Computed values

AgInTeSe in I212121 was studied in SevenNet-0 (machine-learned potential), where its average volume per atom equals 32 Å³ per atom.

Within AM05, Li2GeSe2Te in Imm2 (+3% biaxial strain in the (001) plane) is found to have an average volume per atom of 26 Å³ per atom.

Within DFT-r2SCAN, Zr2InN MAX phase (-1% biaxial strain in the (11-20) plane) is found to have an average volume per atom of 17 Å³ per atom.

Within DFT-PBEsol, SnGeO4 in Pmmm (+4.5% uniaxial strain along [100]) is found to have an average volume per atom of 11 Å³ per atom.

Within DFT-r2SCAN, coesite (SiO2) (+1.2% biaxial strain in the (100) plane) is found to have an average volume per atom of 12 Å³ per atom. When unstrained SiO2 (C2/c) is measured, the volume is 11.38 Å³/atom (diffraction).

Within LDA+SOC, AlGaSe5 in I-4 is found to have an average volume per atom of 23 Å³ per atom.

Within DFT-HSE06, BaAg2SiS3Se in P1 (remark: doubtful) is found to have an average volume per atom of 24 Å³ per atom.

Within DFT-PBEsol, Fe2GaC in C2/m (remark: not the ground state; doubtful: it relaxed to a cell whose proportions differ from the given one's by over 8%) is found to have an average volume per atom of 10 Å³ per atom.

Zn3SeTe2 in Cc was studied in Stillinger-Weber (force field), where its average volume per atom equals 26 Å³ per atom.

CdHg5S4Te2 in P3m1 (+3% uniaxial strain along [11-20]) was studied in HISS, where its average volume per atom equals 29 Å³ per atom.

SnS2 in R-3m (+1.5% uniaxial strain along [1-100]) was studied in optB88-vdW, where its average volume per atom equals 24 Å³ per atom.

CsNaZrF6 in P312 was studied in optB88-vdW, where its average volume per atom equals 21 Å³ per atom.

Ga3Al2P5 in Imm2 was studied in DFT-r2SCAN, where its average volume per atom equals 20 Å³ per atom.

InGaSe2 in P3m1 (at 1 GPa) was studied in vdW-DF3-opt1, where its average volume per atom equals 26 Å³ per atom.

Within DFT-PBEsol, YCuSi in P-6m2 is found to have an average volume per atom of 18 Å³ per atom. When YCuSi (P63/mmc) is measured, the volume is 18.49 Å³/atom (diffraction).

Within rigid-ion Morse (force field), MgZn7O8 in P3m1 (-3% biaxial strain in the (0001) plane) is found to have an average volume per atom of 11 Å³ per atom.